DFT results

r2SCAN+rVV10 predicts that Nd1 Sc1 Si1 (I4/mmm, tetragonal) has a B<sub>0</sub> of 73 GPa. r²SCAN gives Be1 Na2 O2 (Ibam, orthorhombic) a volume per atom of 10.1 Å^3/atom. Experiment gives Be1 Na2 O2 (P21) a volume of 11.89 Å³/atom (diffraction). r²SCAN predicts that As4 Ca1 K4 Li2 Si1 (I-42m, tetragonal) has a shear elastic modulus of 16 GPa and a tensile modulus of 41 GPa. r²SCAN predicts that the (110) surface plane of Hf1 Zn1 (Pm-3m, cubic) has a specific surface energy of 1.95 J/m².